Computed values

Compound; Symmetry; System; Method; Remark; Result; measured
Cu3Si; Pmmn, No. 59; -; r²SCAN; -; formation energy -0.1 eV per atom; Cu3Si (phase not stated): formation enthalpy -13.6 kJ/mol
GaSbO4(0 1 1) surface; P2_1/c, No. 14; -; r²SCAN+rVV10; -; "ionization potential (semilocal DFT) 8.21 eV; electron affinity χ from a semilocal functional 6.19 eV"; -
Ru5Si(11-20) surface; P-62m, No. 189; -; r²SCAN; -; surface formation energy 2.4 J m-2; -
Nb4AlSb2; I4/mcm, No. 140; temperature: 1600; PET-MAD corrected by r²SCAN, by classical dynamics; -; mean linear thermal expansion coefficient from 300 to 1600 K by molecular dynamics with a DFT-corrected potential 9.0 10⁻⁶/K; -
Ti3BN; Cmcm; (001) surface; GGA-PBEsol; -; surface formation energy 2.8 J m-2; -
SrCaLaCu2ZnSi3; P63mc; -; r²SCAN; -; average energy of a set of vacancies 1.91 eV; -
Ti2Ta2Re2AgIn; Pmma, No. 51; -; r²SCAN; -; "theoretical density 12.71 g cm⁻³; ΔE vs. competing phases 75 meV atom⁻¹; E_coh per atom 5.99 eV per atom; density of states at the Fermi level 0.56 per eV per atom"; -
Be2BPN4; Pmn2_1, No. 31; -; r²SCAN+rVV10; -; formation energy -1.2 eV per atom; -
Zr3S4; Cmmm, No. 65; -; r²SCAN+rVV10; -; net spin moment 0.0 μ_B/atom; -
BaZn2(AsO4)2; P2_1/c, No. 14; -; r²SCAN; -; "modulus of elasticity in shear 19 GPa; elastic modulus (E) 51 GPa"; -
FrLiAl4Sb2Te4; I-4m2; -; r²SCAN+D4; -; "theoretical density 4.71 g cm⁻³; ΔE vs. competing phases 36 meV atom⁻¹"; -
Al3(CN2)3N; R3, No. 146; -; r²SCAN; -; "theoretical density 2.00 g cm⁻³; ΔE vs. competing phases 150 meV atom⁻¹; E_coh per atom 5.77 eV per atom"; -
LuFe4P2(2 1 1) surface; P4_2/mnm, No. 136; -; r²SCAN; -; workfunction 4.2 eV; -
Mg2VF6; P4_2/mnm, No. 136; -; r²SCAN+U; -; "theoretical density 3.46 g cm⁻³; ΔE vs. competing phases 4 meV atom⁻¹"; -
Cu3Sc4O8; R-3m, No. 166; -; r²SCAN; -; "modulus of elasticity in shear 38 GPa; elastic modulus (E) 102 GPa"; -
K3La(O2)3; P2_13, No. 198; -; HSEsol; -; cell volume per atom 15 Å3/atom; -
NaMgWN3; Pca2_1, No. 29; -; a learned potential, on slabs that it relaxed and DFT didn't; -; "weighted surface energy ⟨γ⟩ from the Wulff construction (slabs optimised with an ML potential, not with DFT) 0.91 J m-2; percentage area of the dominant form in the equilibrium habit, from slabs optimised with a machine-learned interatomic potential and not DFT 61 %; flatness of the Wulff polyhedron based on surface slabs relaxed only with a machine-learned force field 2.9; Wulff shape elongation (MLIP-relaxed slabs, no DFT relaxation) 1.12; Wulff shape sphericity (MLIP-relaxed slabs, no DFT relaxation) 0.75"; -
ZnI2; P1; -; r²SCAN+rVV10; -; cell volume per atom 36 Å3/atom; -
Be19Sn3Ge20P38; P2, No. 3; -; r²SCANh; -; cell volume per atom 18 Å3/atom; -
Sc4SiTe4; I4/m, No. 87; -; r²SCAN; -; "modulus of elasticity in shear 30 GPa; elastic modulus (E) 73 GPa"; -
Zr36OsAu17C18; P-6m2, No. 187; -; r²SCAN; -; "modulus of elasticity in shear 53 GPa; elastic modulus (E) 144 GPa"; -
L12 HfPt3; Pm-3m, No. 221; -; r²SCAN; -; cell volume per atom 16 Å3/atom; HfPt3 (P63/mmc): volume 15.83 Å³/atom (diffraction)
Ti4Ge3Sb5; P-42m, No. 111; -; r²SCAN; -; "theoretical density 7.19 g cm⁻³; ΔE vs. competing phases 30 meV atom⁻¹; E_coh per atom 4.00 eV per atom; density of states at the Fermi level 0.37 per eV per atom"; -
IrPt3Si2(0001) surface; P-62m, No. 189; -; r²SCAN; -; surface formation energy 1.6 J m-2; -
RhCuAl2(2 1 1) surface; Fm-3m, No. 225; -; r²SCAN; -; workfunction 4.5 eV; -
ScIn(NH2)S2Cl; P2_1/m, No. 11; -; HSE06+D3; -; "computed direct gap E_g^dir 2.57 eV; computed SOC-corrected band gap 2.55 eV; theoretical density 3.52 g cm⁻³; ΔE vs. competing phases 89 meV atom⁻¹"; -
Cr2Al(1 0 5) surface; I4/mmm, No. 139; -; r²SCAN; -; workfunction 4.3 eV; -
K2Ba6Ge4Te5; C2; -; r²SCAN+rVV10; -; formation energy -1.3 eV per atom; -
SrLaAlTiO6; Pmmm; -; r²SCAN; -; "theoretical density 5.79 g cm⁻³; ΔE vs. competing phases 18 meV atom⁻¹; E_coh per atom 6.61 eV per atom"; -
MnScHf3N5; Cm; -; r²SCAN; -; E(lowest non-FM order) − E(FM) -47 meV per magnetic atom; -
La3Si2O(1 1 0) surface; C2/c, No. 15; -; r²SCAN; on (110), next to La and Si; "DFT-r2SCAN reaction barrier for H2 dissociation from the adsorbed molecular precursor 0.07 eV; r2SCAN final-state (FS) energy of H2 split into neighbouring adsorbates -0.39 eV; r2SCAN saddle-point energy for H2 dissociation -0.07 eV"; -
ScTi2N3; C2/m, No. 12; -; RPBE; -; ΔE_H (RPBE) 0.36 eV; -